Calculated properties

| formula | space group | method | remark | result | measured |
|---|---|---|---|---|---|
| A15 GaV3 | No. 223 | SCAN | in its own antiferromagnetic order | magnetization M 0.0 μB per atom | - |
| CdCl2-type NiCl2 | R-3m | vdW-DF-cx | - | local spin moment on Ni 1.44 μB | ordered moment = 2.11 μB (for Ni) |
| HfCs2F6 | No. 164 | HSE06 | - | heat of formation -3.6 eV atom⁻¹ | - |
| chalcopyrite InCuS2 | No. 122 | r2SCAN | the highest polar mode's | TO phonon frequency at Γ 318 1/cm | - |
| niningerite (MgS) | - | LAK | - | heat of formation -1.6 eV atom⁻¹ | formation enthalpy = -347 kJ/mol (298 K) |
| Ru4CeSb12 | No. 204 | r²SCAN+D4 | - | unit cell dimension a 9.295 angstrom | a = 9.272 Å |
| fluorite-type PrH2 | - | PBE+D3 | - | unit cell dimension a 5.508 angstrom | a = 5.517 Å (diffraction) |
| C16 Zr2Ni | I4/mcm | LDA | - | mean atomic volume 17 Å³/atom | volume = 18.32 Å³/atom (diffraction) |